1. ordered Ta0.5Nb0.5C (R-3m, No. 166): GGA-PBE volume 11.3 Å³/atom
2. TaAs2 (C2/m, No. 12): GGA-PBEsol volume 17.7 Å³/atom
3. ordered Cd0.75Hg0.25Te (Cm, No. 8): Stillinger-Weber (force field) volume 33.9 Å³/atom
4. corundum-type Ti2O3 (R-3c): MACE-MPA-0 (machine-learned potential) volume 10.6 Å³/atom [experiment: volume 10.53 Å³/atom (diffraction)]
5. MoO2 (Fd-3m): SevenNet-l3i5 (machine-learned potential) volume 15.2 Å³/atom [experiment: MoO2 (P21/c): volume 10.83 Å³/atom (diffraction)]
6. ordered Ta0.75Nb0.25C (C2/m, No. 12): GGA-PBEsol volume 11.0 Å³/atom
7. ordered In0.5Al0.5GaO3 (R3, No. 146): GGA-PBE volume 10.5 Å³/atom
8. TiNbC2 (P4/mmm, No. 123): r²SCAN volume 10.7 Å³/atom
9. TiMoS4 (Cm, No. 8): rev-vdW-DF2 volume 18.2 Å³/atom
10. zircon-type CaCrO4: TPSS volume 14.1 Å³/atom [experiment: volume 13.89 Å³/atom (diffraction)]
11. PbAl2SnO6 (R3, No. 146): SevenNet-0 (machine-learned potential) volume 11.3 Å³/atom
12. SnO2 (P6222, No. 180): GGA-PBEsol volume 22.7 Å³/atom [experiment: SnO2 (P42/mnm): volume 11.92 Å³/atom (diffraction)]
13. ordered In0.5Ga0.5Sb0.75P0.25 (R3m, No. 160): PET-MAD-S 1.6 (machine-learned potential) volume 29.8 Å³/atom
14. PtAu (P4/mmm): GGA-PBE volume 16.9 Å³/atom
15. Ca2Sb (I4/mmm, No. 139): GGA-PBEsol volume 30.6 Å³/atom [experiment: Ca2Sb (I4mm): volume 30.04 Å³/atom (diffraction)]
16. zinc-blende GaSb (F-43m): r²SCAN volume 28.8 Å³/atom
17. wurtzite AlAs: SevenNet-0+D3(BJ) (machine-learned potential) volume 22.8 Å³/atom [experiment: AlAs (F-43m): volume 22.67 Å³/atom (diffraction)]
18. YAlN2 (R-3m): GGA-PBEsol volume 11.3 Å³/atom
19. ordered LiZnAs0.5P0.5 (P-4m2, No. 115): GGA-PBE volume 16.7 Å³/atom
20. ordered BiBr0.5I2.5 (Cm, No. 8): PET-OMat-S+D3(BJ) (machine-learned potential) volume 41.4 Å³/atom
21. Hg2Mg3ZnSe6 (P1): MACE-MPA-0 (machine-learned potential) volume 27.8 Å³/atom
22. ordered Ge0.2Si0.8 (Cm, No. 8): GFN1-xTB (tight binding) volume 22.4 Å³/atom
23. ordered K0.5Na0.5AlTe2 (I422, No. 97): rev-vdW-DF2 volume 30.3 Å³/atom
24. Al2InGa3N6 (C2/m): r2SCAN+D3(BJ) volume 9.5 Å³/atom